{"formula": "TaMoW2", "sg": "Fm-3m", "xc": "r2SCAN", "V/N [Å3/atom]": 16.2}
{"formula": "V2Ga", "sg": "No. 139", "xc": "PET-OMAD-S (machine-learned potential)", "V/N [Å3/atom]": 13.5}
{"formula": "Cu2InGaS4", "sg": "I-4", "xc": "HISS", "V/N [Å3/atom]": 20.0}
{"formula": "GaAl2As3", "sg": "I-4m2", "xc": "PET-OMAD-S (machine-learned potential)", "V/N [Å3/atom]": 22.9}
{"formula": "CrPb3SeTe3", "sg": "R3m", "xc": "r2SCAN+rVV10", "V/N [Å3/atom]": 29.8}
{"formula": "gallium vanadate (GaVO4)", "sg": "No. 216", "xc": "LDA+U", "V/N [Å3/atom]": 21.9}
{"formula": "MgGeP2", "sg": "I-42d", "xc": "r2SCAN+D3(BJ)", "V/N [Å3/atom]": 21.7}
{"formula": "rutile lead dioxide", "case": "+1.2% biaxial strain in the (100) plane", "experiment": "unstrained PbO2 (P42/mnm): volume = 13.88 Å³/atom (diffraction)", "xc": "r2SCAN", "V/N [Å3/atom]": 14.2}
{"formula": "PbCd2Se2S", "sg": "No. 8", "xc": "PBEsol", "V/N [Å3/atom]": 29.9}
{"formula": "CdSe", "sg": "P21/m", "case": "at 1.5 GPa", "experiment": "CdSe (P63mc) at ambient pressure: volume = 28.05 Å³/atom (diffraction)", "xc": "PET-MAD-S 1.6 (machine-learned potential)", "V/N [Å3/atom]": 27.5}
{"formula": "ZrW2Si6", "sg": "No. 21", "xc": "HSE06", "V/N [Å3/atom]": 14.2}
{"formula": "AgRhPdZn", "sg": "F-43m", "xc": "OFR2", "V/N [Å3/atom]": 14.5}
{"formula": "Hf2TiO6", "sg": "No. 164", "xc": "r2SCAN+D3(BJ)", "V/N [Å3/atom]": 13.2}
{"formula": "PtCu3Ag2", "sg": "No. 164", "xc": "r2SCAN+rVV10", "V/N [Å3/atom]": 14.0}
{"formula": "ZnN6", "sg": "No. 14", "case": "+1.5% biaxial strain in the (100) plane", "xc": "rVV10", "V/N [Å3/atom]": 14.2}
{"formula": "Mg4S2SeTe", "sg": "No. 12", "xc": "PBEsol", "V/N [Å3/atom]": 20.1}